At the HSE06 hybrid DFT level, NbPt (P2/m, #10) (at the lattice parameters of NbCu) (remark: without LO-TO splitting) shows a highest zone-center phonon frequency of 259 cm⁻¹. According to GGA-PBEsol, CrB-type CoY (remark: without LO-TO splitting) has a highest zone-center phonon frequency of 260 cm⁻¹. At the GGA-PBEsol level, YSc2InN4 (Pmmm) (remark: without LO-TO splitting) shows a highest zone-center phonon frequency of 606 cm⁻¹. According to r2SCAN+D3(BJ), As2S3 (Pnma) (remark: without LO-TO splitting) has a highest zone-center phonon frequency of 403 cm⁻¹. According to rVV10, 1T-vanadium(IV) telluride (under biaxial strain of -1.5% in the (0001) plane) (remark: without LO-TO splitting) has a highest zone-center phonon frequency of 256 cm⁻¹. According to GGA-PBEsol, S$_2$SeTeZn$_4$ (Cm, #8) (uniaxial strain ∥ [100]: +2.4%) (remark: without LO-TO splitting) has a highest zone-center phonon frequency of 293 cm⁻¹. At the GGA-PBEsol level, dimagnesium silicate (Fd$\bar{3}$m, #227) (under biaxial strain of +3% in the (110) plane) (remark: without LO-TO splitting) shows a highest zone-center phonon frequency of 779 cm⁻¹. Measurements on unstrained Mg2SiO4 (Fd-3m) find a highest zone-centre phonon of 834 cm⁻¹ (Raman). At the PET-OMAD-S (machine-learned potential) level, TaPt (Pmma) (remark: without LO-TO splitting) shows a highest zone-center phonon frequency of 179 cm⁻¹. At the SevenNet-0 (machine-learned potential) level, AgPS (Pnma, #62) (remark: without LO-TO splitting) shows a highest zone-center phonon frequency of 438 cm⁻¹. At the r2SCAN meta-GGA level, Ag$_2$HgSSnTe$_3$ (Cm, #8) (remark: without LO-TO splitting) shows a highest zone-center phonon frequency of 301 cm⁻¹. According to r2SCAN meta-GGA, O$_4$PdSr$_2$ (Cmmm, #65) (remark: without LO-TO splitting) has a highest zone-center phonon frequency of 504 cm⁻¹. According to GGA-PBEsol, Mo6PtIr (Pm-3) (remark: without LO-TO splitting) has a highest zone-center phonon frequency of 274 cm⁻¹.